Ca2Li4MgN6Si2 in C2/m, monoclinic
functional: Boltzmann equation in r²SCAN
relative coherence contribution to the lattice thermal conductivity at room temperature (BTE, r2SCAN): 7.00 %
lattice thermal conductivity anisotropy ratio κ_max/κ_min at room temperature (BTE, r2SCAN): 1.67
lattice thermal conductivity along the least conductive direction at room temperature (BTE, r2SCAN): 5.95 W m⁻¹ K⁻¹
mean phonon Γ/ω at room temperature (r2SCAN BTE): 2.20 %
orientationally averaged κ_lat at room temperature from r2SCAN: 7.4 W m⁻¹ K⁻¹

ordered ZnSe0.25S0.75 in R3m, rhombohedral
functional: Boltzmann equation in r²SCAN+rVV10
relative coherence contribution to the lattice thermal conductivity at room temperature (BTE, r2SCAN): 2.00 %
lattice thermal conductivity anisotropy ratio κ_max/κ_min at room temperature (BTE, r2SCAN): 1.11
lattice thermal conductivity along the least conductive direction at room temperature (BTE, r2SCAN): 17.88 W m⁻¹ K⁻¹
mean phonon Γ/ω at room temperature (r2SCAN BTE): 1.50 %
direction-averaged lattice contribution to the thermal conductivity at room temperature from Boltzmann transport theory at the r2SCAN level: 19.14 W m⁻¹ K⁻¹

ordered Cd0.8Zn0.2Se in R3m, rhombohedral
functional: Boltzmann equation in r²SCAN+rVV10
relative coherence contribution to the lattice thermal conductivity at room temperature (BTE, r2SCAN): 3.38 %
lattice thermal conductivity anisotropy ratio κ_max/κ_min at room temperature (BTE, r2SCAN): 1.11
lattice thermal conductivity along the least conductive direction at room temperature (BTE, r2SCAN): 3.70 W m⁻¹ K⁻¹
mean phonon Γ/ω at room temperature (r2SCAN BTE): 2.34 %
direction-averaged lattice contribution to the thermal conductivity at room temperature from Boltzmann transport theory at the r2SCAN level: 3.97 W m⁻¹ K⁻¹

Ga2SiTe in I-42d, tetragonal
functional: Boltzmann equation in r²SCAN+rVV10
relative coherence contribution to the lattice thermal conductivity at room temperature (BTE, r2SCAN): 1.00 %
lattice thermal conductivity anisotropy ratio κ_max/κ_min at room temperature (BTE, r2SCAN): 1.15
lattice thermal conductivity along the least conductive direction at room temperature (BTE, r2SCAN): 11.13 W m⁻¹ K⁻¹
mean phonon Γ/ω at room temperature (r2SCAN BTE): 0.60 %
direction-averaged lattice contribution to the thermal conductivity at room temperature from Boltzmann transport theory at the r2SCAN level: 12.21 W m⁻¹ K⁻¹

ordered ZnSiAs0.5P1.5 in C2, monoclinic
functional: Boltzmann equation in r²SCAN
relative coherence contribution to the lattice thermal conductivity at room temperature (BTE, r2SCAN): 0.35 %
lattice thermal conductivity anisotropy ratio κ_max/κ_min at room temperature (BTE, r2SCAN): 1.20
lattice thermal conductivity along the least conductive direction at room temperature (BTE, r2SCAN): 20.80 W m⁻¹ K⁻¹
mean phonon Γ/ω at room temperature (r2SCAN BTE): 0.71 %
direction-averaged lattice contribution to the thermal conductivity at room temperature from Boltzmann transport theory at the r2SCAN level: 23.14 W m⁻¹ K⁻¹

orthorhombic LaScO3 in Pnma
functional: Boltzmann equation in r²SCAN
relative coherence contribution to the lattice thermal conductivity at room temperature (BTE, r2SCAN): 8.49 %
lattice thermal conductivity anisotropy ratio κ_max/κ_min at room temperature (BTE, r2SCAN): 1.17
lattice thermal conductivity along the least conductive direction at room temperature (BTE, r2SCAN): 4.74 W m⁻¹ K⁻¹
mean phonon Γ/ω (r2SCAN, 300 K): 2.6 %
direction-averaged lattice contribution to the thermal conductivity at room temperature from Boltzmann transport theory at the r2SCAN level: 5.16 W m⁻¹ K⁻¹

ordered ZnTe0.5S0.5 in Cm, monoclinic
functional: Boltzmann equation in r²SCAN
relative coherence contribution to the lattice thermal conductivity at room temperature (BTE, r2SCAN): 0.82 %
lattice thermal conductivity anisotropy ratio κ_max/κ_min at room temperature (BTE, r2SCAN): 1.27
lattice thermal conductivity along the least conductive direction at room temperature (r2SCAN): 9.60 W m⁻¹ K⁻¹
mean phonon Γ/ω at room temperature (r2SCAN BTE): 1.69 %
direction-averaged lattice contribution to the thermal conductivity at room temperature from Boltzmann transport theory at the r2SCAN level: 10.90 W m⁻¹ K⁻¹

AlCuTe4Zn2 in I-42m, tetragonal
functional: Boltzmann equation in r²SCAN
relative coherence contribution to the lattice thermal conductivity at room temperature (BTE, r2SCAN): 1.00 %
lattice thermal conductivity anisotropy ratio κ_max/κ_min at room temperature (BTE, r2SCAN): 1.01
lattice thermal conductivity along the least conductive direction at room temperature (BTE, r2SCAN): 11.22 W m⁻¹ K⁻¹
mean phonon Γ/ω (r2SCAN, 300 K): 1.0 %
orientationally averaged κ_lat at room temperature from r2SCAN: 11.26 W m⁻¹ K⁻¹

LaY3S6 in R-3
functional: Boltzmann equation in r²SCAN+rVV10
relative coherence contribution to the lattice thermal conductivity at room temperature (BTE, r2SCAN): 13.14 %
lattice thermal conductivity anisotropy ratio κ_max/κ_min at room temperature (BTE, r2SCAN): 1.16
lattice thermal conductivity along the least conductive direction at room temperature (BTE, r2SCAN): 2.09 W m⁻¹ K⁻¹
mean phonon Γ/ω at room temperature (r2SCAN BTE): 2.06 %
average lattice thermal conductivity at room temperature (r2SCAN+rVV10): 2.2 W m⁻¹ K⁻¹

wurtz-kesterite Li2Se4SnZn
functional: Boltzmann equation in r²SCAN+rVV10
relative coherence contribution to the lattice thermal conductivity at room temperature (BTE, r2SCAN): 2.10 %
lattice thermal conductivity anisotropy ratio κ_max/κ_min at room temperature (BTE, r2SCAN): 1.24
lattice thermal conductivity along the least conductive direction at room temperature (BTE, r2SCAN): 4.29 W m⁻¹ K⁻¹
mean phonon Γ/ω at room temperature (r2SCAN BTE): 1.30 %
average lattice thermal conductivity at room temperature (r2SCAN+rVV10): 4.73 W m⁻¹ K⁻¹

Na2Y2O(BO3)2 in P21/c
functional: Boltzmann equation in r²SCAN
relative coherence contribution to the lattice thermal conductivity at room temperature (BTE, r2SCAN): 43.11 %
lattice thermal conductivity along the least conductive direction at room temperature (BTE, r2SCAN): 1.21 W m⁻¹ K⁻¹
mean phonon Γ/ω at room temperature (r2SCAN BTE): 3.80 %

LaOSbZn in P4/nmm, tetragonal
functional: Boltzmann equation in r²SCAN
relative coherence contribution to the lattice thermal conductivity at room temperature (BTE, r2SCAN): 3.41 %
lattice thermal conductivity anisotropy ratio κ_max/κ_min at room temperature (BTE, r2SCAN): 3.33
lattice thermal conductivity along the least conductive direction at room temperature (BTE, r2SCAN): 1.44 W m⁻¹ K⁻¹
mean phonon Γ/ω at room temperature (r2SCAN BTE): 2.52 %
direction-averaged lattice contribution to the thermal conductivity at room temperature from Boltzmann transport theory at the r2SCAN level: 3.68 W m⁻¹ K⁻¹

CaFe2O4-type O4SrY2
functional: Boltzmann equation in r²SCAN
relative coherence contribution to the lattice thermal conductivity at room temperature (BTE, r2SCAN): 10.64 %
r2SCAN anisotropy ratio (max/min) of the lattice thermal conductivity κL at room temperature: 2.47
lattice thermal conductivity along the least conductive direction at room temperature (r2SCAN): 2.91 W m⁻¹ K⁻¹
mean phonon Γ/ω (r2SCAN, 300 K): 2.4 %
direction-averaged lattice contribution to the thermal conductivity at room temperature from Boltzmann transport theory at the r2SCAN level: 4.39 W m⁻¹ K⁻¹
experiment: thermal conductivity 7.6 W/(m K) (polycrystal, 99% dense, 300 K, laser flash with DSC heat capacity)

BaCaP2Sr in Cmc21, orthorhombic
functional: Boltzmann equation in r²SCAN+rVV10
relative coherence contribution to the lattice thermal conductivity at room temperature (BTE, r2SCAN): 5.89 %
lattice thermal conductivity anisotropy ratio κ_max/κ_min at room temperature (BTE, r2SCAN): 1.36
lattice thermal conductivity along the least conductive direction at room temperature (BTE, r2SCAN): 1.68 W m⁻¹ K⁻¹
mean phonon Γ/ω at room temperature (r2SCAN BTE): 2.10 %
average lattice thermal conductivity at room temperature (r2SCAN+rVV10): 1.99 W m⁻¹ K⁻¹

CaCu2O4 in I41/a, tetragonal
functional: Boltzmann equation in r²SCAN
relative coherence contribution to the lattice thermal conductivity at room temperature (BTE, r2SCAN): 1.96 %
lattice thermal conductivity anisotropy ratio κ_max/κ_min at room temperature (BTE, r2SCAN): 1.33
lattice thermal conductivity along the least conductive direction at room temperature (r2SCAN): 15.0 W m⁻¹ K⁻¹
mean phonon Γ/ω at room temperature (r2SCAN BTE): 0.96 %
direction-averaged lattice contribution to the thermal conductivity at room temperature from Boltzmann transport theory at the r2SCAN level: 16.67 W m⁻¹ K⁻¹

Al4MnS8Zn in P-4, tetragonal
functional: Boltzmann equation in r²SCAN+rVV10
relative coherence contribution to the lattice thermal conductivity at room temperature (BTE, r2SCAN): 1.00 %
mean phonon Γ/ω at room temperature (r2SCAN BTE): 0.80 %

KNbO2(SeO4)·H2O in P21/c, monoclinic
functional: Boltzmann equation in r²SCAN
relative coherence contribution to the lattice thermal conductivity at room temperature (BTE, r2SCAN): 39.00 %
r2SCAN anisotropy ratio (max/min) of the lattice thermal conductivity κL at room temperature: 1.23
lattice thermal conductivity along the least conductive direction at room temperature (r2SCAN): 1.07 W m⁻¹ K⁻¹
mean phonon Γ/ω (r2SCAN, 300 K): 5.3 %
direction-averaged lattice contribution to the thermal conductivity at room temperature from Boltzmann transport theory at the r2SCAN level: 1.23 W m⁻¹ K⁻¹

ZnIn2Te4 in I-4
functional: Boltzmann equation in r²SCAN
relative coherence contribution to the lattice thermal conductivity at room temperature (BTE, r2SCAN): 1.00 %
lattice thermal conductivity anisotropy ratio κ_max/κ_min at room temperature (BTE, r2SCAN): 1.02
lattice thermal conductivity along the least conductive direction at room temperature (BTE, r2SCAN): 3.60 W m⁻¹ K⁻¹
mean phonon Γ/ω at room temperature (r2SCAN BTE): 1.00 %
direction-averaged lattice contribution to the thermal conductivity at room temperature from Boltzmann transport theory at the r2SCAN level: 3.62 W m⁻¹ K⁻¹
experiment: thermal conductivity 2.1 W/(m K) (300 K)

Ga4HgSb4Te in R3m, rhombohedral
functional: Boltzmann equation in r²SCAN
relative coherence contribution to the lattice thermal conductivity at room temperature (BTE, r2SCAN): 2.63 %
lattice thermal conductivity anisotropy ratio κ_max/κ_min at room temperature (BTE, r2SCAN): 3.71
lattice thermal conductivity along the least conductive direction at room temperature (BTE, r2SCAN): 1.30 W m⁻¹ K⁻¹
mean phonon Γ/ω at room temperature (r2SCAN BTE): 2.28 %
direction-averaged lattice contribution to the thermal conductivity at room temperature from Boltzmann transport theory at the r2SCAN level: 3.64 W m⁻¹ K⁻¹

α-MnSe in Fm-3m
functional: Boltzmann equation in r²SCAN
relative coherence contribution to the lattice thermal conductivity at room temperature (BTE, r2SCAN): 3.59 %
mean phonon Γ/ω at room temperature (r2SCAN BTE): 3.71 %

Ga4GeSb2Te in I-42m, tetragonal
functional: Boltzmann equation in r²SCAN+rVV10
relative coherence contribution to the lattice thermal conductivity at room temperature (BTE, r2SCAN): 0.82 %
lattice thermal conductivity anisotropy ratio κ_max/κ_min at room temperature (BTE, r2SCAN): 1.14
lattice thermal conductivity along the least conductive direction at room temperature (BTE, r2SCAN): 12.33 W m⁻¹ K⁻¹
mean phonon Γ/ω at room temperature (r2SCAN BTE): 0.76 %
direction-averaged lattice contribution to the thermal conductivity at room temperature from Boltzmann transport theory at the r2SCAN level: 13.46 W m⁻¹ K⁻¹

Cu2MgSiTeSe3 in Cm
functional: Boltzmann equation in r²SCAN
relative coherence contribution to the lattice thermal conductivity at room temperature (BTE, r2SCAN): 2.00 %
lattice thermal conductivity anisotropy ratio κ_max/κ_min at room temperature (BTE, r2SCAN): 1.17
lattice thermal conductivity along the least conductive direction at room temperature (BTE, r2SCAN): 4.08 W m⁻¹ K⁻¹
mean phonon Γ/ω at room temperature (r2SCAN BTE): 2.20 %
orientationally averaged κ_lat at room temperature from r2SCAN: 4.37 W m⁻¹ K⁻¹

ilmenite BiNaO3 in R-3, rhombohedral
functional: Boltzmann equation in r²SCAN
relative coherence contribution to the lattice thermal conductivity at room temperature (BTE, r2SCAN): 4.00 %
lattice thermal conductivity anisotropy ratio κ_max/κ_min at room temperature (BTE, r2SCAN): 2.70
lattice thermal conductivity along the least conductive direction at room temperature (BTE, r2SCAN): 2.42 W m⁻¹ K⁻¹
mean phonon Γ/ω at room temperature (r2SCAN BTE): 2.10 %
direction-averaged lattice contribution to the thermal conductivity at room temperature from Boltzmann transport theory at the r2SCAN level: 5.16 W m⁻¹ K⁻¹
isotropically averaged lattice contribution to the thermal conductivity for a crystallite size of 20 nm at room temperature (DFT, r2SCAN): 2.13 W m⁻¹ K⁻¹

CdZnTe2 in P-4m2
functional: Boltzmann equation in r²SCAN+rVV10
relative coherence contribution to the lattice thermal conductivity at room temperature (BTE, r2SCAN): 1.00 %
lattice thermal conductivity anisotropy ratio κ_max/κ_min at room temperature (BTE, r2SCAN): 1.16
lattice thermal conductivity along the least conductive direction at room temperature (BTE, r2SCAN): 5.11 W m⁻¹ K⁻¹
mean phonon Γ/ω at room temperature (r2SCAN BTE): 1.50 %
average lattice thermal conductivity at room temperature (r2SCAN+rVV10): 5.66 W m⁻¹ K⁻¹
experiment: Cd0.5Zn0.5Te (alloy, F-43m): thermal conductivity 2.473 W/(m K) (295 K, photopyroelectric diffusivity and effusivity)